elpasolite K2NaScF6 by hybrid DFT (HSE06) => calculated band gap 9.13 eV
rock salt CdTe by DFT-PBEsol (remark: doubtful) => volume 27.1 Å³/atom [experiment: CdTe (F-43m): volume = 34.01 Å³/atom (diffraction)]
zinc blende BP by DFT-PBEsol => volume 11.6 Å³/atom [experiment: volume = 11.77 Å³/atom (diffraction)]
D022 TiAl3 [I4/mmm] by rVV10 => density of states within about 0.2 eV of the Fermi level 0.438 states/eV per atom, mean Fermi velocity 4.604 10⁵ m/s
rock-salt BaO [Fm-3m] by PET-OMAD-S (machine-learned potential) => Poisson's ratio (Hill average) 0.277, longitudinal speed of sound in a polycrystal 4.503 km/s, transverse speed of sound in a polycrystal 2.502 km/s, elastic Debye temperature 301.1 K [experiment: Poisson's ratio = 0.297 (rock salt, 298 K, adiabatic, Hill average of single-crystal constants, ultrasonic pulse), longitudinal speed of sound = 4.489 km/s (rock salt, 280 K, adiabatic, Hill average of single-crystal constants, ultrasonic pulse), transverse speed of sound = 2.43 km/s (rock salt, 298 K, adiabatic, Hill average of single-crystal constants, ultrasonic pulse), Debye temperature = 370 K (rock salt, calorimetric, from very high temperature heat capacity)]
C54 TiSi2 [Fddd], under uniaxial strain of +0.75% in the [010] direction by PET-OMat-S (machine-learned potential) => volume 14.2 Å³/atom [experiment: unstrained TiSi2 (Fddd): volume = 14.14 Å³/atom (diffraction)]
pyrite-type OsSe2 by vdW-DF-cx => volume 18.3 Å³/atom [experiment: volume = 17.52 Å³/atom (diffraction)]
alpha-AlF3 by DFT-PBE => calculated band gap 7.86 eV [experiment: band gap = 11.0 eV (approximate value)]
zinc-blende AlP [F-43m], +3% biaxial strain in the (001) plane, other dimensions held by HSE06@PBE => calculated smallest direct gap 3.514 eV [experiment: unstrained AlP (zincblende, F-43m): smallest direct gap = 3.62 eV (300 K, excitonic gap, photoluminescence)]
Ti2Li [I4/mmm] by DFT-PBEsol => density of states within about 0.2 eV of the Fermi level 0.779 states/eV per atom, mean Fermi velocity 3.039 10⁵ m/s, Drude plasma energy (mean over directions) 3.581 eV, Drude plasma energy (in the basal plane) 3.509 eV, Drude plasma energy (along c) 3.722 eV, resistivity times mean free path, ρλ (mean over directions) 14.49 10⁻¹⁶ Ω m²
CsCl-type TaMo by DFT-PBE (remark: doubtful) => mean Fermi velocity 7.485 10⁵ m/s
ordered Sc0.5Al0.5N [P4/mmm], under uniaxial strain of -0.5% in the [110] direction by GLLB-SC => hole mass (harmonic mean over directions) 0.428 m_e